Simulation summary

ordered K0.5Na0.5Cl (space group P-3m1), (0001) in-plane biaxial strain of +1.5%, no out-of-plane cell relaxation by DFT-PBE -> calculated band gap 4.84 eV
intermetallic CoAl3 (space group Pm-3m), +2.4% [111] uniaxial strain by WC -> density of states within about 0.2 eV of the Fermi energy 0.382 states/eV per atom
Be2Ge (space group Fm-3m), +2.25% biaxial strain in the (110) plane by DFT-r2SCAN -> density of states within about 0.2 eV of the Fermi energy 0.078 states/eV per atom, strain energy per atom 9.154 meV per atom, direction-averaged in-plane stress σ_ip (positive for tension) 4.930 GPa
europium iron carbide EuFeC4 (space group Pbam) by PBE+U -> average volume per atom 10.6 Å³/atom
ordered SrHf0.5Ti0.5O3 (space group P4/mmm), external pressure of 12 GPa by DFT-PBEsol -> volume strain ε_V -5.741 %
intermetallic Tc2Al (space group I4/mmm), -2.25% [001] uniaxial strain by DFT-PBEsol -> cell length a 2.976 Å, cell length c 9.256 Å, ρ 9.024 g/cm^3, mean nearest-neighbor separation 2.595 Å, shortest Tc nearest-neighbour distance 2.581 Å, maximum first-shell bond length around technetium 3.134 Å [measured: unstrained Tc2Al (I4/mmm): density = 8.895 g/cm³ (X-ray); unstrained Tc2Al (MoSi2 type, I4/mmm): a = 2.977, c = 9.476 Å]
lithium tantalum sulfide Li7TaS6 (space group R3) by MACE-MPA-0 (machine-learned potential) -> average volume per atom 17.7 Å³/atom
ordered Cd0.2Hg0.2Zn0.6S (space group R3m), under biaxial strain of -1.6% in the (0001) plane by DFT-PBEsol -> average volume per atom 21.0 Å³/atom
intermetallic ReFePt4Ga2 (space group R-3m) by DFT-PBEsol (remark: doubtful) -> ρ 16.53 g/cm^3, mean nearest-neighbor separation 2.559 Å, cell length a 4.311 Å, cell length c 21.75 Å, average distance from the Fe site to its 8 nearest neighbors 2.581 Å
zinc-blende BeS (space group F-43m) by DFT-r2SCAN -> harmonic average of the effective mass of holes over crystal directions 0.467 m_e
niobium tungsten chromium nitride NbW3CrN5 (space group P3m1) by PW91 -> net magnetic moment μ 0.05 μB/atom
calcium zinc phosphide CaZn2P2 (space group P-3m1), under biaxial strain of +1.5% in the (10-10) plane by DFT-PBEsol (remark: without LO-TO splitting) -> highest Γ-point phonon frequency 292 cm⁻¹
ordered In0.25Ga0.75Sb (space group R3m), external pressure of 8 GPa by DFT-HSE06 -> calculated band gap 0.81 eV [measured: In0.25Ga0.75Sb (alloy, F-43m) at ambient pressure: band gap = 0.5 eV (polycrystal, 300 K, electrical and optical)]
intermetallic FeCoPdNi (space group Pmm2) by EAM (force field) -> lowest zone-center optical phonon frequency (negative if imaginary) 87.51 cm⁻¹
zirconium aluminum carbide Zr2Al3C4 (space group P6_3/mmc) by DFT (LDA) (remark: doubtful: it includes the strain energy of another functional's geometry) -> E_form -0.54 eV per atom
SbAl3N4 (space group P-43m) by DFT-PBE -> density of states within about 0.2 eV of the Fermi energy 0.338 states/eV per atom
K2MnSi3O9 (space group R3) by PBE+U -> calculated gap between occupied and unoccupied bands at the sampled k-points (may overestimate the band gap, reported as 0 below 0.1 eV) 1.82 eV
ordered ZnSn0.5Ge0.5O3 (space group R3), +2% [0001] uniaxial strain by DFT (LDA) -> average volume per atom 10.5 Å³/atom
ordered In0.75Ga0.25As (space group Pm), fixed In3GaP4 cell by DFT-PBE -> mean nearest-neighbor separation 2.488 Å, average distance from the As site to its 4 nearest neighbors 2.533 Å
Pb2SSe (space group R-3m) by DFT-PBE -> average volume per atom 28.4 Å³/atom
cesium copper chloride CsCuCl3 (space group P6_3/mmc) by DFT-PBEsol -> average volume per atom 25.1 Å³/atom [measured: CsCuCl3 (P6122): volume = 26.94 Å³/atom (diffraction)]
barium zirconium lead oxide Ba2ZrPbO6 (space group P4/mmm) by DFT-PBE (remark: doubtful: it includes the strain energy of another functional's geometry) -> E_form -2.45 eV per atom
In2SeS (space group P-3m1) by PBE+D3(BJ) -> incompressibility 28 GPa
tantalum molybdenum selenide TaMoSe4 (space group P-3m1) by DFT-PBE -> density of states within about 0.4 eV of the Fermi energy 0.349 states/eV per atom
InBBi2 (space group R3m), on the lattice of InBSb2 by DFT-PBEsol -> density of states within about 0.2 eV of the Fermi energy 0.281 states/eV per atom, mean magnitude of the group velocity on the Fermi surface 5.217 10⁵ m/s
MgCdZn2O4 (space group Cm), +2% biaxial strain in the (001) plane, other dimensions held by DFT-PBE -> calculated lowest direct bandgap 0.763 eV
K2Na2OI2 (space group I4/mmm) by DFT-PBEsol -> elastic stiffness constant C33 43.80 GPa, elastic stiffness constant C44 3.67 GPa
ordered Sn0.5Ge0.25Si0.25 (space group R3m), -2% [0001] uniaxial strain by DFT (LDA) -> average Poisson strain 0.599 %
Pb2Ti4O9F2 (space group C2/m), +3.38% shear deformation between [010] and [100] by DFT-HSE06 -> calculated band gap 3.73 eV [measured: unstrained Pb2Ti4O9F2 (C2/m): band gap = 3.0 eV (powder, UV-visible diffuse reflectance)]
HfGeSi4N8 (space group Pm) by DFT-PBE -> calculated band gap 2.68 eV
chromium molybdenum nitride CrMoN2 (space group P-3m1), (10-10) in-plane biaxial strain of +1%, no out-of-plane cell relaxation by DFT-PBE (remark: doubtful) -> mean nearest-neighbor separation 2.087 Å, shortest N nearest-neighbour distance 2.056 Å, maximum first-shell bond length around nitrogen 2.184 Å
SiMoO5 (space group Amm2) by DFT-PBEsol (remark: without LO-TO splitting) -> highest Γ-point phonon frequency 897 cm⁻¹